According to SCAN, Sc2TaNbRu4 in P4/mmm (1 + 1 superlattice) has an electronic density of states near the Fermi level (within about 0.4 eV) of 0.200 states/eV per atom. According to PBEsol, Mg2CdZnSe2S2 in Cm (4 + 4 superlattice) has a calculated E_gap of 0.5 eV. At the PBEsol level, Rb2KAuO in P4/mmm shows a lattice constant a of 5.499 angstrom, a c-axis lattice parameter of 5.174 angstrom, a density of 4.489 g/cc, a mean nearest-neighbour distance of 2.890 angstrom and a mean bond length at the K site for 2-fold coordination of 2.587 angstrom. According to PBE, BaCaAl4Pb2Si2 in P3m1 (2 + 2 superlattice) has an electronic density of states near the Fermi level (within about 0.4 eV) of 0.290 states/eV per atom. At the r2SCAN level, Fe2CoNiB4 in Pm (1 + 1 superlattice) (remark: doubtful) shows an electronic density of states near the Fermi level (within about 0.4 eV) of 0.459 states/eV per atom, a spin polarization P close to the Fermi level of -14.04 % and a largest local spin magnetic moment μ_spin of 1.795 μ_B. According to PBE+U, α-FeSO4 in Cmcm has an atomic volume of 12 Å^3/atom. Experimentally, FeSO4 (Pnma) has a volume of 11.81 Å³/atom (293 K, diffraction). At the PBEsol level, WAlN2 in P3m1 shows an electronic density of states near the Fermi level (within about 0.4 eV) of 0.554 states/eV per atom. At the PBE+D3(BJ) level, a 2D sheet of platinum disulfide (PtS2) shows an electron affinity of 4.5 eV. At the PBE level, C15 HfNi2 shows a ΔEf of -0.5 eV/atom. According to PBEsol, Ag2InSn in P2/c (4 + 4 superlattice) has a ΔEf of 0.0 eV/atom. At the PBEsol level, ScInGa2O6 in P-3m1 (1 + 1 superlattice) shows an effective mass of electrons of 0.31 m_0. According to MACE-MPA-0 (machine-learned potential), ScInB2O6 in R32 (2 + 2 superlattice) has a ΔEf of -2.7 eV/atom. At the HSE06@PBE level, a 2D sheet of InGaS2 (remark: doubtful) shows an electron affinity of 4.3 eV. According to PBEsol, CoNi2Cu in P3m1 has a lattice constant a of 2.459 angstrom, a c-axis lattice parameter of 8.119 angstrom, a density of 9.369 g/cc, a mean nearest-neighbour distance of 2.437 angstrom and a mean bond length at the Co site for 12-fold coordination of 2.465 angstrom. At the PET-MAD-S 1.6 (machine-learned potential) level, GaBPSb in P3m1 shows a ΔEf of -0.1 eV/atom. According to revTPSS, Ti2PBr in P-6m2 has an electronic density of states near the Fermi level (within about 0.4 eV) of 0.410 states/eV per atom.